Computed values

When wurtzite BeS in P63mc (+1.5% biaxial strain in the (11-20) plane) is calculated with PBEsol on HSE06 bands with spin–orbit coupling, the Tr(μ_h)/3 at room temperature is 182.9 cm2/V·s, the mean μ_p within the strained plane at room temperature is 95.99 cm2/V·s and the out-of-plane hole mobility at room temperature (normal to the strain plane) is 356.8 cm2/V·s.

When tetragonal ordered Ge0.25Si0.75 in P-4m2, tetragonal ([100], [001] shear strain component = +4.5%) is calculated with PBEsol on HSE06 bands with spin–orbit coupling, the Tr(μ_h)/3 at room temperature is 2465 cm2/V·s.

We ran PBEsol on HSE06 bands with spin–orbit coupling on cubic TaRuSb in F-43m, cubic (uniaxial strain ∥ [001]: +2.4%) and found that its Tr(μ_h)/3 at room temperature is 105.5 cm2/V·s, its μ_p (∥ stress, 300 K) is 121.4 cm2/V·s and its mean transverse hole mobility μ_h (⊥ loading axis, T = 300 K) is 97.62 cm2/V·s.

When SnSi3 in R3m (-0.8% biaxial strain in the (0001) plane) is calculated with PBEsol on HSE06 bands with spin–orbit coupling (remark: doubtful: the k-mesh, or the interpolation on it, may be too coarse), the Tr(μ_h)/3 at room temperature is 2954 cm2/V·s, the mean μ_p within the strained plane at room temperature is 4032 cm2/V·s and the out-of-plane hole mobility at room temperature (normal to the strain plane) is 799.0 cm2/V·s.

When trigonal TiSi2C3 in P3m1, trigonal (uniaxial strain ∥ [0001]: -3%) is calculated with PBEsol on HSE06 bands with spin–orbit coupling, the Tr(μ_h)/3 at room temperature is 155.9 cm2/V·s, the μ_p (∥ stress, 300 K) is 185.0 cm2/V·s and the mean transverse hole mobility μ_h (⊥ loading axis, T = 300 K) is 141.3 cm2/V·s.

When rhombohedral ordered Sc0.5Al0.5N in R-3m, rhombohedral ((0001)-plane biaxial strain: +3%) is calculated with PBEsol on HSE06 bands with spin–orbit coupling (remark: doubtful), the Tr(μ_h)/3 at room temperature is 289.6 cm2/V·s and the out-of-plane hole mobility at room temperature (normal to the strain plane) is 503.5 cm2/V·s.

When Al2PAs in P-4m2 (-2% biaxial strain in the (110) plane) is calculated with PBEsol on HSE06 bands with spin–orbit coupling, the Tr(μ_h)/3 at room temperature is 231.7 cm2/V·s, the mean μ_p within the strained plane at room temperature is 246.4 cm2/V·s and the out-of-plane hole mobility at room temperature (normal to the strain plane) is 202.1 cm2/V·s.

We ran PBEsol on HSE06 bands with spin–orbit coupling on chalcopyrite ZnSiP2 ((100)-plane biaxial strain: +2%) (remark: doubtful) and found that its Tr(μ_h)/3 at room temperature is 322.8 cm2/V·s, its mean μ_p within the strained plane at room temperature is 303.8 cm2/V·s and its out-of-plane hole mobility at room temperature (normal to the strain plane) is 360.8 cm2/V·s. As measured, unstrained ZnSiP2 (I-42d) has a hole mobility of 25 cm²/(V s) (295 K).

We ran PBEsol on HSE06 bands with spin–orbit coupling on tetragonal PbTiO3 in P4mm and found that its Tr(μ_h)/3 at room temperature is 61.21 cm2/V·s, its hole mobility in the ab plane at room temperature is 76.33 cm2/V·s, its hole mobility parallel to c at room temperature is 30.96 cm2/V·s, its μ_p (∥ stress, 300 K) is 76.33 cm2/V·s and its mean transverse hole mobility μ_h (⊥ loading axis, T = 300 K) is 53.65 cm2/V·s.

We ran PBEsol on HSE06 bands with spin–orbit coupling on rhombohedral ordered Si0.5Ge0.5 in R-3m, rhombohedral ((0001)-plane biaxial strain: +0.75%) (remark: doubtful) and found that its Tr(μ_h)/3 at room temperature is 1922 cm2/V·s, its mean μ_p within the strained plane at room temperature is 2414 cm2/V·s and its out-of-plane hole mobility at room temperature (normal to the strain plane) is 937.3 cm2/V·s.